Computed values

Within r2SCAN, monoclinic barium niobium fluoride Ba4Nb3F20 (space group No. 9) is found to have a density of 4.55 g/cm³, a signed distance to the hull of all other phases (positive above) of 41 meV/atom and a cohesive energy of 5.39 eV per atom.
PbF3 (space group P42/mcm) was studied in HSE06+D3, where its magnetic moment equals 0.0 μB per atom.
monoclinic ZnH2O (space group No. 4) was studied in r²SCAN+rVV10, where its shear modulus μ equals 14 GPa and its E equals 35 GPa.
The (0001) surface of TiInB (space group P-6m2) was studied in BEEF-vdW, on RPBE's structures, where its adsorption energy ΔE_ads of CO calculated with the BEEF-vdW functional equals -0.07 eV.
Within r2SCAN, cubic magnesium nickel boride Mg3Ni20B6 (space group No. 225) is found to have a cell volume per atom of 10 Å3/atom. In experiments on it, the volume is 10.18 Å³/atom (diffraction).
Within HSE06, monoclinic Be2GeSiBN5 (space group No. 5) is found to have a theoretical smallest direct band-gap energy Eg,dir of 4.71 eV and a theoretical SOC-corrected band gap of 4.59 eV.
triclinic BiCmV6O18 (space group No. 1) was studied in r2SCAN, where its formation enthalpy equals -2.5 eV per atom.
tetragonal Ta2ReSn intermetallic (space group No. 129) was studied in r2SCAN, where its density equals 14.51 g/cm³, its signed distance to the hull of all other phases (positive above) equals 184 meV/atom, its cohesive energy equals 6.80 eV per atom and its DOS at the Fermi level equals 0.61 per eV per atom.
tetragonal Li3Sc5Co4 intermetallic (space group No. 123) was studied in r2SCAN, where its maximum local magnetic moment equals 1.23 μB, its net magnetization equals 0.07 T, its spin polarization ratio at the Fermi energy (absolute value) equals 23 % and its min(E_non-FM) − EFM equals 4 meV per magnetic atom.
orthorhombic InBrF2 (space group No. 74) was studied in HSE06, where its theoretical smallest direct band-gap energy Eg,dir equals 1.80 eV.
Within r2SCAN, KCuHfSe3 (space group Pnma) is found to have a density of 5.77 g/cm³, a signed distance to the hull of all other phases (positive above) of -30 meV/atom and a cohesive energy of 4.42 eV per atom.
A (010)-oriented surface of orthorhombic Li2Si4O9 (space group No. 37) was studied in HSE06, as a correction to r²SCAN+rVV10, where its ionisation energy calculated with HSE06 equals 7.84 eV and its electron affinity χ calculated with HSE06 equals 0.51 eV.